ZnRh2O4 (Fd-3m); PBE; volume 11 Å³/atom; vs observed: volume 11.12 Å³/atom (diffraction)
InNbTiC (P-6m2), Cl<sub>C</sub> defect, substitution level 1/8; r2SCAN; density of states within about 0.4 eV of the Fermi level 0.473 states/eV per atom
B20 NiSi (P213), (001) surface, 9.0 Å film; r2SCAN; surface energy 0.9 J/m2
Zr<sub>2</sub>CN(11-20) (R-3m), 9.8 Å thick layer; r2SCAN; surface energy 3.2 J/m2
Al<sub>5</sub>GaInPAs<sub>6</sub> (Cm); PET-OMAD-S (machine-learned potential); volume 23 Å³/atom
Sc<sub>4</sub>YN<sub>5</sub> (R-3m), Si<sub>N</sub> defect (site 2 of 3), substitution level 1/15; MACE-MPA-0 (machine-learned potential); substitution energy 5.1 eV
CoNiAl (P3m1), (11-20) surface, 5.2 Å film; EAM (force field); surface energy 2.8 J/m2
low cristobalite (silica); PBE; computed widest gap near the Fermi level 5.460 eV; computed gap between filled and empty levels 5.460 eV; vs observed: SiO2 (phase not stated): band gap 9.0 eV (indirect)
LuY<sub>3</sub>O<sub>3</sub>S<sub>3</sub> (Pm); PBEsol (remark: doubtful); hole mass (harmonic mean over directions) 0.966 m_e
2H-gallium antimonide(11-20), 4.4 Å thick layer; PBE; electron affinity 3.8 eV; vs observed: GaSb (cubic, F-43m): electron affinity 4.06 eV (300 K)
Al<sub>3</sub>Ni<sub>2</sub>Ru(100) (Cmmm), 4.0 Å thick layer; r2SCAN; surface energy 2.2 J/m2
ZnSn2O5 (Cmcm), (001) surface, 15.6 Å film; HSE06@PBE; computed band gap 2.2 eV
In2SeS (Cm), sheet, 1 layer; r2SCAN+rVV10; cleavage energy 0.2 J/m2
AlB<sub>2</sub>N<sub>3</sub> (Cm), V<sub>B</sub><sup>×</sup> defect, 36-atom supercell; LDA (remark: doubtful: the moment doesn't fit the electron count, so bands are partly filled on this k-mesh); net spin moment of the cell 1.126 μB; largest spin moment on one atom 0.612 μB
Ta3NbO10 (Amm2), neutral Ta vacancy (site 2 of 3), 28-atom cell; PBEsol; net spin moment of the cell 5 μB
BaH<sub>2</sub> (barium hydride) (Pnma), (010) surface, 8.2 Å thick layer; PBE0; ionization energy 4.6 eV